1. NaSn3 in No. 221: r2SCAN volume per atom 26.0 Å³/atom
2. L12 Ni3Ge in Pm-3m: PET-OMat-S (machine-learned potential) aggregate compressional wave velocity VP 5.809 km/s, polycrystalline transverse sound velocity 3.107 km/s, elastic Debye temperature θD 459.7 K
3. anatase O2Ti, (100) plane strained biaxially by +1.6%, remaining dimensions unchanged: B3LYP theoretical band gap Eg 3.79 eV [lab value: unstrained O2Ti (anatase, I41/amd): band gap = 3.2 eV (bulk value)]
4. HfO6Ti5 in No. 174: PET-OMat-S (machine-learned potential) lowest zone-centre optic mode frequency (negative when imaginary) 187.0 cm-1
5. CdSeSnTe in No. 25: PET-MAD-S 1.6 (machine-learned potential) formation enthalpy -0.43 eV atom⁻¹
6. AlRh in No. 187, lattice parameters set to RhCo values: PBEsol mean distance to the closest neighbouring atom 2.562 Å, mean bond length between the Al site and its 12 nearest neighbours 2.590 Å
7. CdHgTe3Zn in No. 156, ε_biax = -2.4% in the (0001) plane: PBEsol lattice parameter a 4.386 Å, lattice constant c 11.23 Å, calculated density 6.755 g/cc, mean distance to the closest neighbouring atom 2.699 Å, smallest first-neighbour distance of zinc 2.620 Å, longest Zn–neighbour distance in the first coordination sphere 2.661 Å
8. Cd6CrLa6Mg16 in No. 225: PBE maximum spin magnetic moment on a single atom 3.660 μ_B
9. C2N2Ti3V in No. 166, +1.6% strain applied along the [0001] axis: PBE D(E) averaged from about 0.2 eV below to about 0.2 eV above EF 0.409 states/eV per atom, energy relative to the unstrained structure 3.300 meV atom⁻¹, axial stress under uniaxial loading (tensile positive) 6.992 GPa
10. Fe2O6Sr3 in No. 139: LDA (remark: doubtful) D(E) averaged from about 0.4 eV below to about 0.4 eV above EF 0.513 states/eV per atom
11. AlNb in No. 123, lattice parameters set to AlMn values: PBE bulk elastic modulus 335 GPa
12. AgAl3 in No. 123, ε_biax = -1% in the (001) plane: PET-OMAD-S (machine-learned potential) lowest zone-centre optic mode frequency (negative when imaginary) 81.27 cm-1
13. BaO6PbSnTi in No. 131, under uniaxial strain of -2.4% in the [001] direction, other dimensions fixed: RPBE (remark: doubtful) hole conductivity effective mass (directional harmonic mean) 1.427 m₀
14. beta-NaS in P63/mmc: PBEsol (remark: without LO-TO splitting) ω_max(Γ) 442 cm-1 [lab value: highest zone-centre phonon = 450 cm⁻¹ (powder, Raman)]
15. BaSrTi2O6 in Pm, +2.4% biaxial strain in the (001) plane, other dimensions held: PBEsol (remark: doubtful) hole conductivity effective mass (directional harmonic mean) 1.308 m₀
16. In4N8Sc3Y in No. 156, ε_biax = -3% in the (11-20) plane: r2SCAN electron effective mass 0.22 m₀
17. W4S5Se3 in Pm: PBE+D3(BJ) lattice parameter a 5.536 Å, b 3.201 Å, lattice constant c 12.43 Å, calculated density 8.541 g/cc, mean distance to the closest neighbouring atom 2.437 Å, ∠(a, c) of the conventional cell 90.48 °
18. CSi3 in No. 160: GFN1-xTB (tight binding) (remark: doubtful: it relaxed to a cell whose proportions differ from the given one's by over 8%) volume per atom 16.3 Å³/atom
19. Al2TiV in No. 47, lattice parameters set to TiVSi2 values: PBEsol D(E) averaged from about 0.2 eV below to about 0.2 eV above EF 0.748 states/eV per atom, average vF 3.771 10⁵ m/s
20. N3Nb2Ti in No. 12, ε_biax = -3.6% in the (001) plane: PBE volume per atom 10.0 Å³/atom
21. Bi8Te9 in No. 166: PBE+D3(BJ) volume per atom 33.7 Å³/atom [lab value: volume = 34.02 Å³/atom (diffraction)]
22. O4SiTi in No. 82: SevenNet-0 (machine-learned potential) formation enthalpy -2.96 eV atom⁻¹
23. AgNa7O4 in No. 166: PBE+D3(BJ) theoretical direct band gap 1.038 eV
24. CdHgSTe in No. 160: PET-OMat-S (machine-learned potential) volume per atom 31.4 Å³/atom